At the MACE-MPA-0 (machine-learned potential) level, Cs2K3NaO2Te (P-4m2) shows an atomic volume of 36.1 Å³/atom. At the DFT-r2SCAN level, rhombohedral PbSn (R$\bar{3}$m) (initially CuPt-type) shows a density of states within about 0.2 eV of the Fermi energy of 0.501 states/eV per atom. At the DFT-PBE level, YMn4Sn8 (I4/mmm) shows an E$_{f}$ of 0.05 eV atom⁻¹. At the optB88-vdW level, Au4N3Cl3 (C2) (remark: doubtful: it includes the strain energy of another functional's geometry) shows an E$_{f}$ of 0.68 eV atom⁻¹. According to PET-MAD-S 1.6+D3(BJ) (machine-learned potential), rhombohedral ordered Sc$_{0.5}$In$_{0.5}$N (R$\bar{3}$m) (uniaxial strain ∥ [1$\bar{1}$00]: +1.2%) has an E(ε) − E(0) of 1.730 meV atom⁻¹ and a uniaxial tensile stress (negative in compression) of 3.907 GPa. Measurements on GaN (P63mc) find a volume of 11.52 Å³/atom (diffraction). According to DFT (LDA), zinc-blende GaN (F-43m) has an atomic volume of 11.5 Å³/atom. At the MACE-MPA-0 (machine-learned potential) level, monoclinic ordered In$_{0.25}$Ga$_{0.5}$Al$_{0.25}$As (Cm) shows an E$_{f}$ of -0.34 eV atom⁻¹. According to HSE06@PBE, cubic Hf$_{3}$GeO$_{8}$ (P$\bar{4}$3m) ((111) biaxial strain, ε$_{∥}$ = +2%, ε$_{⊥}$ = 0) has a computed minimum direct band gap of 6.040 eV. According to PW91, WHfSi2 (P-6m2) (on the lattice of WTiSi2) has a computed E$_{g}$ of 0.00 eV. According to PET-MAD-S 1.6 (machine-learned potential), hexagonal HfMoN$_{2}$ (P$\bar{6}$m2) (-2% equibiaxial strain in (0001)) (remark: without LO-TO splitting) has a maximum zone-center phonon frequency (no LO-TO splitting) of 671 cm⁻¹. According to DFT (LDA), tetragonal Ag$_{6}$InSn (P4/mmm) has an atomic volume of 17.3 Å³/atom. At the DFT-PBE level, GaScO3 (R-3c) shows a bulk modulus B$_{0}$ of 143 GPa. At the PET-OMAD-S (machine-learned potential) level, hexagonal NbSiC$_{2}$ (P6$_{3}$mc) (at p = 5 GPa) (remark: without LO-TO splitting) shows a maximum zone-center phonon frequency (no LO-TO splitting) of 746 cm⁻¹. According to revPBE, Mn2AsBr (#156) (at 4 GPa) has a net magnetization of 0.00 Bohr magnetons per atom. In the lab, unstrained TiO2 (anatase, I41/amd) shows an electron mass of 1 m_e (single crystal). At the GFN1-xTB (tight binding) level, TiO2(B) (C2/m) (+1% uniaxial strain along [010]) (remark: doubtful) shows a conduction-band effective mass of 2.50 m0. When K2TaCl6 (Fm-3m) at ambient pressure is measured, the volume is 27.72 Å³/atom (293 K, diffraction). At the DFT-PBEsol level, cubic potassium hexachlorotantalate(IV) (Fm$\bar{3}$m) (at p = 2 GPa) shows an atomic volume of 23.8 Å³/atom. At the SCAN level, orthorhombic zirconium oxide (Pbcn) shows a conduction-band effective mass of 1.61 m0. According to EAM (force field), FePd3 (P4/mmm) (remark: not the ground state; without LO-TO splitting) has a maximum zone-center phonon frequency (no LO-TO splitting) of 239 cm⁻¹. At the PBE0@PBE level, a two-dimensional structure of ordered Al$_{0.5}$In$_{0.25}$Ga$_{0.25}$Te$_{0.25}$Se$_{0.75}$ (biaxial in-plane strain ε = -1%) (remark: doubtful) shows an E$_{vac}$ − E$_{CBM}$ of 3.31 eV. At the DFT-PBE level, L12 LaPd$_{3}$ (Pm$\bar{3}$m) (-2% equibiaxial strain in (001)) shows a lowest Γ-point phonon frequency excluding acoustic modes (imaginary reported as negative) of 87.99 cm⁻¹. Experiment gives unstrained BeSe (cF8, F-43m) a = 5.14 Å. Experiment gives unstrained BeSe (sphalerite, F-43m) a density of 4.315 g/cm³. According to DFT-PBEsol, zinc-blende BeSe (F-43m) (-3.6% uniaxial strain along [111]) has a lattice parameter along the a axis of 5.092 Å, a crystal density of 4.432 g cm⁻³, an avg. NN distance r$_{NN}$ of 2.176 Å, a shortest Se–neighbor distance in the first coordination shell of 2.176 Å, a distance from Se to its farthest first-shell neighbor of 2.215 Å and an average lateral strain of 0.684 %. According to DFT-PBE, tetragonal Zn$_{3}$PbSn$_{2}$P$_{6}$ (P$\bar{4}$m2) (-3.6% equibiaxial strain in (100)) has an E(ε) − E(0) of 26.16 meV atom⁻¹ and a mean in-plane stress σ$_{∥}$ (positive = tensile) of -4.976 GPa. At the PET-OMat-S (machine-learned potential) level, trigonal Pt$_{3}$Au$_{2}$CuSn$_{6}$ (P$\bar{3}$m1) shows a Voigt–Reuss–Hill shear modulus of 22.00 GPa, a VRH-averaged elastic modulus E of 61.10 GPa, a single-crystal elastic constant C11 of 106.7 GPa, a single-crystal elastic constant C12 of 79.53 GPa, a single-crystal elastic constant C13 of 74.58 GPa and a single-crystal elastic constant C33 of 163.3 GPa. At the DFT-PBEsol level, Fe3Co3Pb2C2 (P-4m2) shows an atomic volume of 11.3 Å³/atom. According to DFT-PBE, monoclinic RbFeTe$_{2}$ (C2/c) ((100) biaxial strain, ε$_{∥}$ = +1.5%, ε$_{⊥}$ = 0) has a computed E$_{g}$ of 0.31 eV. According to PET-OMAD-S (machine-learned potential), MoTi (Pm-3m) (on the lattice of NbTi) has a polycrystalline longitudinal elastic wave velocity v$_{l}$ of 4.342 km s⁻¹, a speed of sound (shear waves, polycrystal) of 1.306 km s⁻¹ and a Debye temperature Θ$_{D}$ from the average sound velocity of 173.2 K. According to DFT-PBE, tetragonal Ba$_{2}$HfCrO$_{6}$ (P4/mmm) has a net magnetization of 0.20 Bohr magnetons per atom. According to DFT (LDA), MoCo3 (Pm-3m) (on the lattice of NbCo3) has a net magnetization of 0.00 Bohr magnetons per atom. At the PET-OMat-S (machine-learned potential) level, rhombohedral ordered MgS$_{0.5}$Se$_{0.5}$ (R$\bar{3}$m) ((11$\bar{2}$0) biaxial strain, ε$_{∥}$ = +2.4%, ε$_{⊥}$ = 0) (remark: without LO-TO splitting) shows a maximum zone-center phonon frequency (no LO-TO splitting) of 325 cm⁻¹. Measurements on In0.5Al0.5N (alloy, wurtzite, P63mc) find an optical gap of 2.56 eV (film, sputtered on sapphire, degenerate n-type 10^20-10^21 cm-3, Burstein-Moss shifted). At the DFT (LDA) level, trigonal ordered In$_{0.5}$Al$_{0.5}$N (P3m1) (constrained to the InGaN$_{2}$ lattice) shows a computed E$_{g}$ of 0.89 eV. At the GFN1-xTB (tight binding) level, Al2PAs (R3m) (+3% uniaxial strain along [0001], other dimensions held) shows an E(ε) − E(0) of 7.352 meV atom⁻¹ and a uniaxial tensile stress (negative in compression) of 3.565 GPa. At the DFT-r2SCAN level, Ta3V3C2N (P3) (on the lattice of Ta3Nb3C2N) shows a computed E$_{g}$ of 0.00 eV.